- Ta2NbC3 (space group P-3m1): PET-OMat-S (machine-learned potential) (remark: without LO-TO splitting) highest zone-center phonon 623 cm⁻¹
- chalcopyrite CdSiAs$_2$: PBEsol (remark: without LO-TO splitting) highest zone-center phonon 380 cm⁻¹
- wurtzite ZnO, +1.5% uniaxial strain parallel to [11-20]: PET-OMat-S+D3(BJ) (machine-learned potential) (remark: without LO-TO splitting) highest zone-center phonon 526 cm⁻¹; vs experiment: unstrained ZnO (P63mc): highest zone-centre phonon = 551.7 cm⁻¹ (single crystal, 10 K, inelastic neutron scattering)
- ordered In$_{0.5}$Ga$_{0.5}$As$_{0.5}$Sb$_{0.5}$ (space group Pmm2, #25): PBEsol (remark: without LO-TO splitting) highest zone-center phonon 223 cm⁻¹
- ordered YIn$_{0.5}$Al$_{0.5}$N$_2$ (space group P2/m, #10): PBEsol (remark: without LO-TO splitting) highest zone-center phonon 624 cm⁻¹
- cubic SnK$_2$Br$_6$ (space group Fm-3m, #225), -0.5% (110) biaxial strain: PBE (remark: without LO-TO splitting) highest zone-center phonon 203 cm⁻¹
- Ga3NP2 (space group P3m1): PBE (remark: without LO-TO splitting) highest zone-center phonon 550 cm⁻¹
- GaIn$_3$N$_3$As (space group Amm2, #38): PET-OMAD-S (machine-learned potential) (remark: without LO-TO splitting) highest zone-center phonon 525 cm⁻¹